Calculated properties

Bi4 Ge1 Se8 Sn1 (C2/m, monoclinic) by rVV10 => formation energy -0.38 eV atom⁻¹
NaGa4 (I4/mmm), -2.4% biaxial strain in the (001) plane by MACE-MPA-0 (machine-learned potential) (remark: without LO-TO splitting) => highest phonon wavenumber at q = 0 (without LO–TO splitting) 222 cm⁻¹
SnO, sheet by LDA+U => electron affinity 2.75 eV
Cu3 Li1 Sn2 (P-3m1, trigonal) by AM05 => formation energy 0.15 eV atom⁻¹
Mg1 O6 Si2 Zn1 (Cm, monoclinic), +1% uniaxial strain along [010] by PBEsol => maximum distance from Si to its first-shell neighbors 1.708 angstrom, average transverse strain -0.325 %
La1 O6 Rb1 Ti2 (P4/mmm, tetragonal) by PBE (remark: doubtful) => orientationally averaged effective hole mass (harmonic average) 1.531 m_0
Ni2 Th1 (Fd-3m, cubic) by r²SCAN => wavenumber of the lowest-lying optical phonon at the Brillouin zone centre (negative if imaginary) 88.66 cm⁻¹
bcc molybdenum by PBEsol => electronic density of states near the Fermi level (within about 0.4 eV) 0.656 states/eV per atom
PIN (Amm2, orthorhombic) by r²SCAN (remark: doubtful) => orientationally averaged effective hole mass (harmonic average) 0.720 m_0
CO2 (P6222), at 3 GPa by AM05 => cell volume per atom 8.0 Å3/atom [expt.: CO2 (Pa-3) at ambient pressure: volume 14.82 Å³/atom (150 K, diffraction)]
Ga1 In1 Se2 (P-6m2, hexagonal) by PET-OMAD-S+D3(BJ) (machine-learned potential) => formation energy -0.45 eV atom⁻¹
tetragonal PbTiO3 (P4mm), +2% biaxial strain in the (001) plane by PBEsol (remark: doubtful) => wavenumber of the lowest-lying optical phonon at the Brillouin zone centre (negative if imaginary) 27.07 cm⁻¹
Ge1 Hf1 Si1 Te8 Zr1, two-dimensional crystal by PBE => VBM depth below vacuum 4.71 eV
GaS, sheet by HSEsol => calculated band gap Eg 3.46 eV
LiAgF2 (R-3m) by RPBE => me* 1.05 m_0
Al2 Ga1 In1 O6 (Cm, monoclinic) by SevenNet-l3i5 (machine-learned potential) => shear modulus (VRH average) 69.67 GPa, E_Hill 181.6 GPa, Voigt-Reuss-Hill Poisson ratio ν_VRH 0.303, vL (polycrystal) 7.050 km/s, transverse sound velocity vt of the polycrystalline aggregate 3.745 km/s, elastic Debye temperature θD 557.2 K